DFT results

crystal; space group; case; method; remark; result; expt.
KBeP (potassium beryllium phosphide); P-6m2, hexagonal; -; HSEsol; -; mean electron mass 0.49 electron masses; -
BaZrAs2O8; C2/m; on the lattice of BaTiAs2O8; HSE; -; calculated smallest direct gap 5.945 eV; -
rubidium hafnium chloride (Rb2HfCl6); P-3m1, trigonal; at the lattice parameters of Rb2TiCl6; GW (G₀W₀@HSE06); -; calculated smallest direct gap 7.173 eV; -
Zn3MgS2Se2; P3m1, trigonal; -; HSEsol; -; calculated band gap 2.61 eV; -
HfCoNiSi3; R3m; at 4 GPa; HSE; -; volume 14.0 Å³ per atom; -
Ni-Sn compound NiSn; P63/mmc, hexagonal; -; GGA-PBEsol; -; volume 16.8 Å³ per atom; volume = 18.18 Å³/atom (diffraction)
V-Pd-Au compound VPd2Au; P4/mmm, tetragonal; -; mBEEF; -; "density of states within about 0.2 eV of the Fermi level 0.826 states/eV per atom; mean Fermi velocity 4.393 10⁵ m/s"; -
Ca4SnTe5 (calcium tin telluride); I4/mmm, tetragonal; -; optB86b-vdW; doubtful: it includes the strain energy of another functional's geometry; energy of formation -1.43 eV per atom; -
MgLaAg2Al; I-4m2; -; HSE; without LO-TO splitting; top optical phonon 255 cm⁻¹; -
RbYTe2 (rubidium yttrium telluride); R-3m, rhombohedral; at the lattice parameters of RbScTe2; HSE; -; calculated band gap 1.66 eV; -
Pb3SiO6; R-3; -; HSE; -; calculated smallest direct gap 2.084 eV; -
Mg4Ta2O9 (magnesium tantalum oxide); P63/m, hexagonal; -; SevenNet-l3i5 (machine-learned potential); -; energy of formation -2.76 eV per atom; -
NbCuIn2; P4/mmm; -; r²SCAN; -; "lattice constant a 4.236 Å; lattice constant c 4.009 Å; density 8.912 g/cm³; mean distance to the nearest neighbour 2.916 Å"; -
rutile tin dioxide; P42/mnm, tetragonal; applied [001]–[110] shear of +3%; MS2; -; "energy relative to the unstrained cell 3.266 meV/atom; shear stress 2.870 GPa"; -
In2Ga3Ge (indium gallium germanide); Pm, monoclinic; -; HISS; -; volume 21.2 Å³ per atom; -
SnPbHf2O6 (tin lead hafnium oxide); R3m, rhombohedral; -; SevenNet-0 (machine-learned potential); -; bulk modulus 118 GPa; -
Ge2C; Imm2, orthorhombic; -; GGA-PBEsol; -; density of states within about 0.2 eV of the Fermi level 0.092 states/eV per atom; -
NbWSnP; Imm2; -; HSE; -; calculated band gap 0.00 eV; -
SrGa2H2; P-3m1; -; HSE; -; volume 15.8 Å³ per atom; volume = 15.71 Å³/atom (diffraction)
fluorite-type platinum dialuminide; -; -; HSE; -; calculated band gap 0.00 eV; band gap = 0 eV (a metal, no gap)
BaMg2H6; P4/mmm; -; LAK; -; hole mass (harmonic mean over directions) 0.727 m_e; -
silicon disulfide (SiS2); P21/c, monoclinic; -; HSE06+D3(BJ); -; energy of formation -0.86 eV per atom; SiS2 (Ibam): formation enthalpy = -250.6 kJ/mol (298 K)
Hf2TaNbGe2 (hafnium tantalum niobium germanide); Immm, orthorhombic; -; HSE; -; bulk modulus 166 GPa; -
PbSn3Te3Se; Amm2; -; HSE; -; calculated smallest direct gap 0.162 eV; -